Computed values

formula; space group; method; result; lab value
calcium cobalt aluminum germanide (Ca₂CoAl₄Ge₂); I4/mmm, #139; r2SCAN; "L* (CIELAB colour) 74; CIELAB a* -4; CIELAB b* 3; CIELAB chroma 6"; -
La3Ge5; Cmcm; r2SCAN; "mean Bader effective charge QB of La 1.38 e; mean Bader effective charge QB of Ge -0.83 e"; -
Cs3UNp2Se6; C2/m; HSE06; calculated min. direct gap 0.98 eV; -
FeCa₂TeO₆; P1̄, #2; r²SCAN+U; energy separation to the next valence band of the same spin 1.05 eV; -
AgBiW2O8; I-4; r2SCAN; "5d orbital population per W atom (occupied states) 3.1; centre of gravity of the occupied W 5d states with respect to the top of the valence band -4.82 eV; 2p orbital population per O atom (occupied states) 4.8; centre of gravity of the occupied O 2p states with respect to the top of the valence band -3.36 eV"; -
sodium scandium telluride (NaScTe₂); R3̄m, #166; r²SCAN shifted to the HSE06 gap+SOC; "calculated optical absorption onset relative to Eg 0.73 eV; photon energy at which the direct absorption coefficient reaches 10 μm⁻¹ 2.24 eV; linear absorption coefficient (direct transitions, 589 nm) 6.7 per μm; photovoltaic efficiency limit of a 0.5 μm film from direct optical transitions 13.2 %"; -
Lu2NCl3; C2/m; r2SCAN; bandgap (r2SCAN, SOC not included) 2.33 eV; -
nickel gold indium oxide (NiAu₂InO₆); C2/c, #15; r²SCAN+U; site-averaged Ni spin moment (incl. induced contributions) 1 μ_B; -
CdGeTeO₆; P3̄1c, #163; r2SCAN; energy separation between the two highest valence bands 0.00 eV; -
Ni₄La₂Ge₃Sb; P4mm, #99; r2SCAN; "ε2^inter(0.5 eV) 44; ε2^inter(0.75 eV) 25; ε2^inter(1 eV) 14; ε2^inter(1.25 eV) 10; ε2^inter(1.5 eV) 12; ε2^inter(2 eV) 14"; -
trizinc diantimonide; C2/m, #12; r²SCAN+rVV10; atomic volume 25 Å³ per atom; -
RuAgZn intermetallic; P4/nmm, #129; r2SCAN; "average Bader volume per Ru atom 14.8 Å3; average Bader volume per Ag atom 17.1 Å3; average Bader volume per Zn atom 12.4 Å3"; -
NaLiSb2S4; C2; r2SCAN; ΔHf -0.8 eV/atom; -
AcGaIO6; P312; HSE06; calculated energy band gap 0.5 eV; -
Ba₂MgAl intermetallic; Imm2, #44; r2SCAN; bulk modulus B0 20 GPa; -
ZrYSbO₆; P3̄1c, #163; r2SCAN; calculated smallest direct gap including spin–orbit coupling (SOC) 4.33 eV; -
cesium beryllium manganese sulfide (CsBeMnS₃); Cmcm, #63; r2SCAN; "hole mass parallel to the c-axis 0.60 m₀; effective hole mass parallel to a 1.5 m₀; b-axis hole mass mh,b 43 m₀"; -
Sr₂MgIn₄Al₃ intermetallic; P4̄m2, #115; r2SCAN; "L* (CIELAB colour) 82; CIELAB a* 2; CIELAB b* -2; CIELAB chroma 3"; -
Ba2SnBi4; I4/mmm; r²SCAN+rVV10; "ε2^inter(0.5 eV) 85; ε2^inter(0.75 eV) 42; ε2^inter(1 eV) 24; ε2^inter(1.25 eV) 18; ε2^inter(1.5 eV) 16; ε2^inter(2 eV) 9.9"; -
PrPS₄; I4₁/acd, #142; r²SCAN shifted to the HSE06 gap; "refractive index in the long-wavelength limit 2.32; high-frequency dielectric constant ε∞ 5.36; index of refraction n for 589 nm light 2.42; long-wavelength birefringence 0.037; birefringence Δn at 589 nm 0.043; Abbe no. 17"; -
barium copper arsenide (BaCuAs); I4₁md, #109; r²SCAN+rVV10; "unsigned quadrupole coupling constant (QCC) of Cu 60.4 MHz; highest NQR transition frequency for Cu 30.2 MHz; Vzz at the As nucleus -12.9 ×10²¹ V/m²; EFG asymmetry parameter η at the As site 0.16; unsigned quadrupole coupling constant (QCC) of As 97.1 MHz; highest NQR transition frequency for As 48.7 MHz"; -
Zr4W2Ga3C3; C2/c; r2SCAN; "Zr 4d partial density of states at the Fermi level per eV per Zr atom 0.45; W 5d partial density of states at the Fermi level per eV per W atom 0.47; Ga 4s partial density of states at the Fermi level per eV per Ga atom 0.014; Ga 4p partial density of states at the Fermi level per eV per Ga atom 0.16; C 2p partial density of states at the Fermi level per eV per C atom 0.058"; -
nickel vanadium oxide (NiV₃O₈); P1, #1; HSE06; calculated min. direct gap 2.33 eV; -
barium hexaselenohypodiphosphate; R3̄, #148; r²SCAN+rVV10; atomic volume 28 Å³ per atom; Ba2P2Se6 (P21/c): volume = 28.68 Å³/atom (diffraction)